Computed values

CsH₂NaPd (space group I4mm), biaxially strained by +1.5% in the (001) plane by DFT-PBEsol (remark: without LO-TO splitting) → highest Γ-point phonon frequency 1769 cm-1
CaRuZn2 (space group P4/mmm) by PET-OMAD-S (machine-learned potential) (remark: without LO-TO splitting) → highest Γ-point phonon frequency 240 cm-1
Mo₃Ni₂Ta (space group Fmm2) by DFT (r2SCAN) (remark: without LO-TO splitting) → highest Γ-point phonon frequency 340 cm-1
AuPd₃ (space group I4/mmm), biaxially strained by -0.75% in the (100) plane by hybrid DFT (HSE06) (remark: without LO-TO splitting) → highest Γ-point phonon frequency 195 cm-1
AlLiO₈Te₂ (space group C2/m), in the LiAlSe₂O₈ lattice by r²SCAN+D3(BJ) (remark: without LO-TO splitting) → highest Γ-point phonon frequency 889 cm-1
hexagonal WSi2 (space group P6222), -0.5% uniaxial strain along [1-100] by DFT-PBEsol (remark: without LO-TO splitting) → highest Γ-point phonon frequency 421 cm-1; vs expt.: WSi2 (I4/mmm): highest zone-centre phonon = 450 cm⁻¹ (film, Raman scattering)
CsKLi₄Rb₂Te₄ (space group I4mm) by r²SCAN+D4 (remark: without LO-TO splitting) → highest Γ-point phonon frequency 322 cm-1
AlCuNi (space group Imma) by DFT (r2SCAN) (remark: without LO-TO splitting) → highest Γ-point phonon frequency 571 cm-1
MoNbRu₄ (space group P-6m2) by DFT-PBEsol (remark: without LO-TO splitting) → highest Γ-point phonon frequency 255 cm-1
AuMoZr₂ (space group Fm-3m) by DFT (r2SCAN) (remark: without LO-TO splitting) → highest Γ-point phonon frequency 189 cm-1
AsCdSe₃ (space group R-3) by HSE06+D3(BJ) (remark: without LO-TO splitting) → highest Γ-point phonon frequency 316 cm-1
In₂Pt₃Sr (space group P6/mmm), in the SrPt₃Al₂ lattice by PET-MAD-S 1.6 (machine-learned potential) (remark: without LO-TO splitting) → highest Γ-point phonon frequency 320 cm-1
CuPt (space group Pm-3m) by DFT (LDA) (remark: without LO-TO splitting) → highest Γ-point phonon frequency 226 cm-1
BiCaO₆P (space group P312) by DFT (r2SCAN) (remark: without LO-TO splitting) → highest Γ-point phonon frequency 718 cm-1
CdH₆IrNa (space group F-43m), under 5 GPa pressure by DFT (LDA) (remark: without LO-TO splitting) → highest Γ-point phonon frequency 2121 cm-1
Br₅Ca₂ClInTl (space group P1) by DFT-PBEsol (remark: without LO-TO splitting) → highest Γ-point phonon frequency 237 cm-1
Ca₂O₄Sn (space group Pbam), ε_biax = +3% in the (001) plane, all other strains zero by rigid-ion Morse (force field) (remark: without LO-TO splitting) → highest Γ-point phonon frequency 681 cm-1
AsB₂P (space group Pmc2₁) by DFT-PBEsol (remark: without LO-TO splitting) → highest Γ-point phonon frequency 769 cm-1
BC₄CuN₄ (space group P-43m), biaxially strained by -1.2% in the (111) plane by DFT-PBEsol (remark: without LO-TO splitting) → highest Γ-point phonon frequency 2272 cm-1
Mg₃RhSi₂Y₃ (space group P-62m) by DFT-PBEsol (remark: without LO-TO splitting) → highest Γ-point phonon frequency 311 cm-1
La₂Rh (space group R-3m) by optB88-vdW (remark: without LO-TO splitting) → highest Γ-point phonon frequency 130 cm-1
rhombohedral NiF3 (space group R-3c) by DFT (r2SCAN) (remark: without LO-TO splitting) → highest Γ-point phonon frequency 574 cm-1
Ca₃Ga₂O₆ (space group I4/mmm) by r²SCAN+D3(BJ)-ATM (remark: without LO-TO splitting) → highest Γ-point phonon frequency 708 cm-1
Hf₂Se₈SnZr (space group P3m1), shear strain of +1.2% between the [11-20] and [0001] directions by r²SCAN+D3(BJ) (remark: without LO-TO splitting) → highest Γ-point phonon frequency 267 cm-1
SrCa3S4 (space group P4/mmm), -1.5% uniaxial strain along [110] by r²SCAN+D3(BJ) (remark: without LO-TO splitting) → highest Γ-point phonon frequency 294 cm-1
GaNaSe₂ (space group P-3m1) by hybrid DFT (HSE06) (remark: without LO-TO splitting) → highest Γ-point phonon frequency 251 cm-1
InS₃Y (space group Cmc2₁), in the ScInS₃ lattice by r²SCAN+D3(BJ) (remark: without LO-TO splitting) → highest Γ-point phonon frequency 398 cm-1
Ti4CN3 (space group Pmmm) by HISS (remark: without LO-TO splitting) → highest Γ-point phonon frequency 694 cm-1
CuS (space group P63mc), +2.4% biaxial strain in the (0001) plane by PET-OMat-S (machine-learned potential) (remark: without LO-TO splitting) → highest Γ-point phonon frequency 301 cm-1; vs expt.: CuS (hexagonal, P63/mmc): highest zone-centre phonon = 474 cm⁻¹ (film, Raman spectroscopy)
N₃Sc₂Zr (space group P-3m1) by DFT-PBEsol (remark: without LO-TO splitting) → highest Γ-point phonon frequency 575 cm-1
Nb₃W₅ (space group I-4m2) by DFT-PBEsol (remark: without LO-TO splitting) → highest Γ-point phonon frequency 262 cm-1
SrGeBr6 (space group Fm-3m) by DFT-PBEsol (remark: without LO-TO splitting) → highest Γ-point phonon frequency 205 cm-1